DFT results

tetragonal AlHf2VO8 (aluminum hafnium vanadium oxide) in I-4, no. 82 (+1.2% isotropic strain within the (001) plane) was studied in DFT (PBE), where its theoretical smallest direct gap equals 1.749 eV. Within DFT (PBEsol), NaMgF3 in Pm-3m is found to have a theoretical smallest direct gap of 6.446 eV. Within HSE06 hybrid DFT, K2TaNbO6 in P4/mmm (+1.5% uniaxial strain along [100]) is found to have a theoretical smallest direct gap of 3.369 eV. trigonal ordered In0.5Ga0.5P0.5As0.5 in P3m1, no. 156 ([0001] axis strained by -3%, remaining dimensions unchanged) was studied in HSE06@PBE, where its theoretical smallest direct gap equals 0.913 eV. Sr2TiSnO6 in Pmm2 was studied in HSE06 hybrid DFT, where its theoretical smallest direct gap equals 4.224 eV. Within HSE06@PBE, SnSiO4 in P21 (+1% biaxial strain in the (010) plane, other dimensions held) is found to have a theoretical smallest direct gap of 4.366 eV. Within GW (G0W0@PBE), tetragonal PbTiO3 in P4mm (-0.8% uniaxial strain along [001]) is found to have a theoretical smallest direct gap of 4.433 eV. Within r2SCAN+rVV10, trigonal InPO4 in P3_121, no. 152 (+1.5% [1-100]/[11-20] shear strain) is found to have a theoretical smallest direct gap of 3.835 eV. Within r2SCAN meta-GGA, Sc2GaAl2Sb5 in Imm2 is found to have a theoretical smallest direct gap of 0.980 eV. alpha-quartz GeO2 in P3221 (+0.75% biaxial strain in the (11-20) plane) was studied in PBE0@PBE, where its theoretical smallest direct gap equals 5.878 eV. Experimentally, unstrained GeO2 (hexagonal, quartz type, P3121) has a band gap of 6.6 eV. Within HSE06@PBE, orthorhombic HfZr2SiO8 in Pmmm, no. 47 is found to have a theoretical smallest direct gap of 3.564 eV. LiC in Immm (+2% biaxial strain in the (010) plane) was studied in HSE06@PBE, where its theoretical smallest direct gap equals 4.660 eV. monoclinic GeCO4 in Cc, no. 9 (at the lattice parameters of SnCO4) was studied in DFT-LDA, where its theoretical smallest direct gap equals 2.883 eV. orthorhombic LaYHf2O7 (lanthanum yttrium hafnium oxide) in Imma, no. 74 (-0.5% isotropic strain within the (100) plane) was studied in PBE0@PBE, where its theoretical smallest direct gap equals 6.244 eV. Within DFT (PBEsol), cubic perovskite CaSnO3 in Pm-3m (at 2.5 GPa) (remark: doubtful) is found to have a theoretical smallest direct gap of 2.808 eV. Within HSE06@PBE, 3R-MoSe2 is found to have a theoretical smallest direct gap of 1.963 eV. When MoSe2 (2H, P63/mmc) is measured, the smallest direct gap is 1.69 eV (single crystal, 77 K, A exciton series limit, E perpendicular to c, exciton absorption series). Within DFT-LDA, trigonal Mg5HgSe2Te4 in P3m1, no. 156 is found to have a theoretical smallest direct gap of 0.473 eV. Within GW (G0W0@PBE), hexagonal Ga2AlN3 (gallium aluminum nitride) in P6_3mc, no. 186 (+3.38% [0001]/[11-20] shear strain) is found to have a theoretical smallest direct gap of 3.765 eV. Experiment gives Ga2AlN3 (alloy, P63mc) a band gap of 4.09 eV (film, photoluminescence peak). orthorhombic KI (potassium iodide) in Cmcm, no. 63 was studied in DFT (PBE), where its theoretical smallest direct gap equals 3.671 eV. Experiment gives KI (Fm-3m) an optical gap of 5.8 eV (lowest absorption peak). Within PBE0, trigonal ordered Sn0.875Si0.125 in P3m1, no. 156 (+1.5% isotropic strain within the (0001) plane) (remark: doubtful) is found to have a theoretical smallest direct gap of 0.410 eV. orthorhombic ordered BaZr0.5Ti0.5O3 in Pmm2, no. 25 was studied in rVV10, where its theoretical smallest direct gap equals 2.739 eV. Within PBE0@PBE, ε-InSe in P-6m2, no. 187 is found to have a theoretical smallest direct gap of 1.559 eV. Measurements on it find a band gap of 1.31 eV (4 K, near-band-edge photoluminescence peak). Within vdW-DF-cx, trigonal MgZn5Se3Te3 in P3m1, no. 156 (+2.25% [11-20]/[0001] shear strain) is found to have a theoretical smallest direct gap of 0.754 eV. Within HSE06 hybrid DFT, rhombohedral ordered Ge0.75Si0.25 in R3m, no. 160 (ε_biax = -3% in the (10-10) plane, all other strains zero) is found to have a theoretical smallest direct gap of 0.912 eV.